Experimentally, undoped ZnTe (F-43m) has a band gap of 2.26 eV (bulk).
Q: What does HSE06 give for Zn-site Sn in ZnTe (zinc telluride) [#181] (1 in 12)?
A: The calculated largest Eg near the Fermi energy is 0.795 eV and the calculated ε(lowest unoccupied) − ε(highest occupied) is 0.795 eV.

Task: estimate the HSE06 result for B-site Al (site 4 of 5) in In2B5N7 [#8] (1 in 15).
Answer: calculated largest Eg near the Fermi energy 1.783 eV and calculated ε(lowest unoccupied) − ε(highest occupied) 1.783 eV

Measurements on In0.75Ga0.25As (alloy, F-43m) find a band gap of 0.57 eV (12 K, band-to-band photoluminescence peak).
Task: estimate the PBE0 result for In3GaAs4 [#115].
Answer: calculated largest Eg near the Fermi energy 1.032 eV and calculated ε(lowest unoccupied) − ε(highest occupied) 1.032 eV

In experiments on undoped ZnSnSb2 (chalcopyrite, I-42d), the band gap is 0.4 eV.
Q: What does r2SCAN give for Zn-site Li in ZnSnSb2 (zinc tin antimonide) [#122] (1 in 8)?
A: The calculated largest Eg near the Fermi energy is 0.278 eV and the calculated ε(lowest unoccupied) − ε(highest occupied) is 0.000 eV.